hexagonal HfRhGe (P-62m, no. 189)
functional: GGA-PBEsol
volume: 16.0 A^3/atom

cubic ZrAl (Pm-3m, no. 221)
functional: GGA-PBE
volume: 19.4 A^3/atom

GaAl3B2P6 (Cm), -4.5% biaxial strain in the (100) plane
functional: PET-MAD-S 1.6 (machine-learned potential)
volume: 16.2 A^3/atom

trigonal W$_{4}$S$_{7}$Se (P3m1, no. 156), (0001) in-plane biaxial strain of +0.5%
functional: PET-MAD-S 1.6+D3(BJ) (machine-learned potential)
volume: 18.4 A^3/atom

tetragonal MgCdS$_{2}$ (P4/mmm, no. 123)
functional: GGA-PBEsol
volume: 18.7 A^3/atom

Pb2SnTiO6 (Amm2)
functional: GGA-PBE
volume: 13.9 A^3/atom

cubic perovskite LaCrO3
functional: GGA-PBE
remark: not the ground state
volume: 11.8 A^3/atom
expt.: volume 11.86 Å³/atom (diffraction)

trigonal NbS$_{2}$ (P-3m1, no. 164)
functional: PBE+D3(BJ)
volume: 18.2 A^3/atom

orthorhombic CrGe$_{2}$S$_{3}$ (Immm, no. 71)
functional: SevenNet-l3i5 (machine-learned potential)
remark: doubtful: it relaxed to a cell whose proportions differ from the given one's by over 8%
volume: 18.5 A^3/atom

tetragonal LaAlSi (I4$_{1}$md, no. 109)
functional: SevenNet-0 (machine-learned potential)
volume: 22.9 A^3/atom

trigonal ScGe$_{2}$SbTe$_{5}$ (P3m1, no. 156)
functional: LDA
volume: 28.0 A^3/atom

CoV2RuO6 (R3)
functional: MACE-MPA-0 (machine-learned potential)
volume: 10.6 A^3/atom

SbS2 (C2/c)
functional: GGA-PBEsol
volume: 23.2 A^3/atom

rhombohedral Li$_{2}$BiNbO$_{6}$ (R-3, no. 148), (0001) in-plane biaxial strain of +1%
functional: GGA-PBE
volume: 11.7 A^3/atom

Ir3Si (Pm-3m)
functional: SevenNet-l3i5 (machine-learned potential)
volume: 14.0 A^3/atom

monoclinic Hg$_{3}$S$_{2}$Se (Cc, no. 9)
functional: Stillinger-Weber (force field)
volume: 26.1 A^3/atom

Ge3Si3C2 (P3m1)
functional: LDA
volume: 14.8 A^3/atom

tetragonal In$_{2}$PAs (P-4m2, no. 115)
functional: PET-OMAD-S (machine-learned potential)
volume: 26.8 A^3/atom

trigonal Ga$_{2}$InP$_{3}$ (P3m1, no. 156), (0001) in-plane biaxial strain of -0.75%
functional: GFN1-xTB (tight binding)
volume: 23.2 A^3/atom

zinc-blende InP (F-43m, no. 216)
functional: AM05
volume: 25.6 A^3/atom
expt.: volume 25.27 Å³/atom (diffraction)

Pd7Se2 (P21/c), -1.2% biaxial strain in the (010) plane
functional: PET-OMat-S (machine-learned potential)
volume: 16.0 A^3/atom
expt.: unstrained Pd7Se2 (P21/c): volume 15.46 Å³/atom (diffraction)

Ta2SiGe (Immm)
functional: PET-OMAD-S (machine-learned potential)
volume: 15.9 A^3/atom

trigonal PbReS$_{2}$Se$_{2}$ (P3m1, no. 156), at p = 6 GPa
functional: rev-vdW-DF2
volume: 19.9 A^3/atom

orthorhombic WSnS$_{4}$ (Imma, no. 74)
functional: PET-OMat-S (machine-learned potential)
volume: 23.7 A^3/atom